Calculated properties

wurtzite CdSe (P63mc), -0.75% uniaxial strain along [11-20]
functional: hybrid DFT (HSE06)
calculated minimum direct band gap: 1.547 eV
experiment: unstrained CdSe (hexagonal, P63mc): band gap 1.74 eV

PtPdCuSn (I4̄m2)
functional: hybrid DFT (HSE06)
lowest optical phonon frequency at Γ (imaginary shown as negative): 77.31 cm-1

InB₄P₄Sb (I4̄)
functional: DFT-PBEsol
second-order elastic constant C13: 80.23 GPa
second-order elastic constant C33: 230.1 GPa
second-order elastic constant C44: 118.6 GPa
VRH Poisson's ratio: 0.195
estimated Vickers hardness (empirical correlation): 14.64 GPa
longitudinal sound velocity v_l (polycrystalline): 7.518 km s⁻¹

ordered KNa₀.₅Li₀.₅Se (P4̄m2)
functional: DFT-PBEsol
volume: 26.1 Å³/atom

BaCaBO₃F (P6̄)
functional: SevenNet-l3i5 (machine-learned potential)
lowest optical phonon frequency at Γ (imaginary shown as negative): 94.13 cm-1

PdAu2In (P4/mmm)
functional: hybrid DFT (HSE06)
remark: doubtful: it includes the strain energy of another functional's geometry
ΔH_f: -0.38 eV per atom

Mg3BiI3 (Pm)
functional: hybrid DFT (HSE06)
effective mass of electrons: 0.20 m_0

Heusler Co2MnGa (Fm-3m), +4.5% uniaxial strain along [111], other dimensions held
functional: DFT-PBEsol
total magnetic moment per atom: 1.03 Bohr magnetons per atom
experiment: unstrained Co2MnGa (L21 full Heusler (Cu2MnAl type), Fm-3m): saturation moment per atom 1.012 μB (magnetometry)

LaC₈ (P6/mmm)
functional: vdW-DF3-opt2
volume: 11.3 Å³/atom

ordered Sc₀.₄In₀.₂Al₀.₄N (R3̄m), under 4 GPa pressure
functional: Hartree-Fock
calculated energy gap: 9.34 eV

InGa5B2Sb8 (R3m), -3% uniaxial strain along [11-20]
functional: DFT-PBEsol
strain energy E_s: 6.534 meV atom⁻¹
axial stress under uniaxial loading (tensile positive): -2.534 GPa

ScGaO₃ (R3̄c)
functional: MS0
directional harmonic mean hole mass ⟨1/m_h*⟩⁻¹: 1.241 m_0

BiInSb₂S₆ (R3m)
functional: HSE06+D3(BJ)
volume: 23.0 Å³/atom

SrAuZn₂Ge (I4mm), at the lattice parameters of CaAuZn₂Ge
functional: AM05
mean density of states in a window of roughly ±0.2 eV centred on E_F: 0.300 states/eV per atom

B2Cl3I3 (Pm)
functional: optB86b-vdW
volume: 32.7 Å³/atom

Ga₄BiSb₃ (P4̄3m)
functional: PET-OMAD-S (machine-learned potential)
volume: 29.3 Å³/atom

GaAl₅Sb₃As₃ (P3m1)
functional: DFT-PBEsol
remark: without LO-TO splitting
maximum zone-center phonon frequency (no LO-TO splitting): 354 cm-1

Sc₃CoAl₃Si₂ (P6̄2m)
functional: SCAN
remark: doubtful: it includes the strain energy of another functional's geometry
ΔH_f: -0.77 eV per atom

HfIr (P4/mmm), at the lattice parameters of NbIr
functional: MS2
calculated energy gap: 0.00 eV

pyrite-type PtP₂
functional: hybrid DFT (HSE06)
ρ: 9.243 g/cm3
avg. NN distance r_NN: 2.248 Å
cell length a: 5.695 Å
mean shortest distance from P to any other atom: 2.177 Å
experiment: density 9.25 g/cm³ (pyrite type, 298 K), a = 5.696 Å (diffraction)

Rb₂AgF₅ (P4/mmm)
functional: hybrid DFT (HSE06)
ΔH_f: -1.96 eV per atom

LiInF₄ (Cmmm)
functional: PET-MAD-S 1.6 (machine-learned potential)
ΔH_f: -2.93 eV per atom

Zr₃C₂N (P3̄m1)
functional: r2SCAN+SOC
ΔH_f: -1.41 eV per atom

ZnInGaHfN₄ (Pm)
functional: PET-OMAD-S (machine-learned potential)
remark: without LO-TO splitting
maximum zone-center phonon frequency (no LO-TO splitting): 710 cm-1